DFT results

Compound, Symmetry, Functional, Result, experimental value
PaCuBaSe4, "P2_1/m, no. 11", r²SCAN+rVV10, quadrupole coupling size (Cu) 4.55 MHz; highest NQR line (Cu) 2.29 MHz, -
SnMgBaSb2, "Cmc2_1, no. 36", r²SCAN+rVV10, "electrons per atom (filled shells, Ba 5p) 6.0; band centre from the Fermi level (filled shells, Ba 5p) -14.26 eV; electrons per atom (filled shells, Sn 5s) 1.8; band centre from the Fermi level (filled shells, Sn 5s) -6.75 eV; electrons per atom (filled shells, Sn 5p) 2.3; electrons per atom (filled shells, Sb 5s) 1.8", -
Bi2GeO5, "Cm, no. 8", DFT-r2SCAN, bulk over shear modulus 2.31; longitudinal sound speed 3.15 km/s; transverse sound speed 1.65 km/s; mean sound speed 1.85 km/s; Debye temperature 217 K; minimum lattice thermal conductivity 0.56 W/(m K), -
Ag3IrMg4, "P4/mmm, no. 123", DFT-r2SCAN, width of hyperbolic range 0.00 eV; mean interband ε2 from 800 to 2500 nm 40, -
In2AcLaSe4, "P2/m, no. 10", r²SCAN+rVV10, mean Bader basin volume (La) 22.6 Å³; mean Bader basin volume (In) 31.1 Å³; mean Bader basin volume (Ac) 25.8 Å³; mean Bader basin volume (Se) 37.1 Å³, -
MgCa5Cl12, "C2/m, no. 12", r²SCAN+rVV10, electron mass (along a) 0.96 m_e; electron mass (along b) 0.97 m_e; electron mass (normal to the ab plane) 7.3 m_e, -
Al3Cr4Y2C3, "C2/c, no. 15", DFT-r2SCAN, field gradient Vzz (Y) -2.57 ×10²¹ V/m²; field gradient's asymmetry (Y) 0.66, -
C13H13NO3, "P-1, no. 2", r²SCAN+rVV10, energy above hull 172 meV/atom; cohesive energy 5.04 eV/atom; density 1.46 g/cm³, -
C3H6F3O3SSe2, "P-1, no. 2", r²SCAN+rVV10, volume 12 Å³ per atom, "volume 12.73 Å³/atom (173 K, diffraction)"
CaNb2Ru3, P4/mmm, DFT-r2SCAN, states at the Fermi level 0.32 per eV per atom, -
Cr3V2Si3, "Ibam, no. 72", DFT-r2SCAN, resistivity times mean free path along worst axis 36.4 ×10⁻¹⁶ Ω m², -
InRh4La2Sb3, "P-4m2, no. 115", DFT-r2SCAN, "electrons per atom (filled shells, In 5s) 1.1; band centre from the Fermi level (filled shells, In 5s) -6.10 eV; electrons per atom (filled shells, In 5p) 2.0; band centre from the Fermi level (filled shells, In 5p) -3.13 eV; electrons per atom (filled shells, Sb 5s) 1.5; band centre from the Fermi level (filled shells, Sb 5s) -10.25 eV", -